{"compound": "BaAl2Te4", "space_group": "#70", "method": "the study of doping limits (r2SCAN+rVV10, against HSE06's band edges)", "lowest Fermi level attainable by p-type doping, referenced to the VBM [eV]": -0.09, "E_CBM − E_pin for n-type doping [eV]": 0.09, "larger of the n-type and p-type doping limits [eV]": 0.09}
{"compound": "KLaSiO4", "space_group": "#62", "method": "HSE06", "calculated minimum direct band gap [eV]": 5.45, "bandgap calculated with spin–orbit coupling (SOC) [eV]": 5.44, "theoretical density [g/cm³]": 3.98, "ΔE vs. competing phases [meV per atom]": 24}
{"compound": "KCuPtS3", "space_group": "#162", "method": "r2SCAN", "theoretical density [g/cm³]": 5.17, "ΔE vs. competing phases [meV per atom]": 6, "cohesive energy [eV per atom]": 3.91}
{"compound": "Ti16WRu15", "space_group": "Fm-3m", "system": "(311) surface", "method": "r2SCAN", "E_surf [J/m^2]": 3.09}
{"compound": "Cs2NaGdHF5", "space_group": "#38", "method": "r2SCAN", "theoretical density [g/cm³]": 4.75, "ΔE vs. competing phases [meV per atom]": 19, "cohesive energy [eV per atom]": 4.34}
{"compound": "Hf4Hg3PbN2(0001) slab", "space_group": "#164", "method": "r2SCAN", "E_surf [J/m^2]": 0.52}
{"compound": "RaNbO3", "space_group": "Amm2", "method": "r2SCAN+rVV10", "magnetic moment [μ_B/atom]": 0.00}
{"compound": "BiTe2(11-21) slab", "space_group": "#164", "method": "rev-vdW-DF2", "work function [eV]": 4.89}
{"compound": "LiGaO2", "space_group": "I-42d", "method": "r2SCAN", "mean linear thermal expansion coefficient at room temperature within the full quasi-harmonic approximation (r2SCAN) [ppm/°C]": 9.4, "proportion of the positive part of the thermal expansion coefficient α at room temperature cancelled by phonons with Grüneisen parameter γ < 0, from the r2SCAN functional [%]": 5, "measured": "LiGaO2 (Pna21): linear thermal expansion coefficient 10.1 10⁻⁶/K (along a, 293 to 1423 K, high-temperature X-ray powder diffraction)"}
{"compound": "neodymium aluminate perovskite", "space_group": "#167", "method": "HSE06", "remark": "4f levels left out", "calculated bandgap energy [eV]": 5.75}
{"compound": "GdW3(N3)24", "space_group": "P3", "method": "r2SCAN+rVV10", "remark": "the magnetic order is undecided", "maximum local moment m_max [μB]": 6.84, "magnetisation μ_0M [T]": 0.10, "energy by which FM order is favored over the best competing order [meV per magnetic atom]": 0.0}
{"compound": "KSr2HfTi2ON5", "space_group": "#129", "method": "HSE06", "calculated bandgap energy [eV]": 2.02}